With PET-MAD, by heating in classical dynamics, we obtain for Tl₂GeTe₃ (Pnma) (temperature: 800) a temperature of its mean structure's first change of symmetry in dynamics under a universal potential of 475 K.
With r2SCAN, we obtain for Ba2BiAt (R-3m) a volume of 49.0 Å³/atom.
Calculations on NbF4 (I4/mmm) with r2SCAN yield a density of 4.12 g/cm³, an energy above competing phases of 21 meV/atom and a cohesive energy of 5.22 eV/atom. As measured, it has a density of 4.01 g/cm³ (powder, directly observed density).
With HSE06, we obtain for Al(CO₃)(OH) (Cc) a volume of 10.5 Å³/atom.
Calculations on TlTaS₃ (P6₃mc) with r2SCAN yield a volume of 25.3 Å³/atom. In experiments on TlTaS3 (Pnma), the volume is 22.97 Å³/atom (diffraction).
Calculations on Cs2RbAuGe4 (Pmn21) with r2SCAN+rVV10 yield a density of 5.06 g/cm³, an energy above competing phases of 1 meV/atom and a cohesive energy of 3.13 eV/atom.
Calculations on La₂IrAu (P2₁/m) with r2SCAN yield an energy of formation of -0.89 eV/atom.
With r2SCAN, we obtain for Mg₂CO₄ (Fd3̄m) a net moment of 0.00 μB/atom.
With r2SCAN+U, we obtain for CoPa₂O₆ (Pbcn) a density of 9.22 g/cm³ and an energy above competing phases of -34 meV/atom.
With PBE, we obtain for LiLuO2 (R-3m) a density of 7.51 g/cm³ and a cohesive energy of 5.85 eV/atom.
With r2SCAN, we obtain for Y2Si2O7 (P21/c) a volume of 11.5 Å³/atom. Measurements on Y2Si2O7 (C2/m) find a volume of 12.91 Å³/atom (100 K, diffraction).
Calculations on Ba₃Ag₂C₆S₄ (R32) with r2SCAN+rVV10 yield a net moment of 0.00 μB/atom.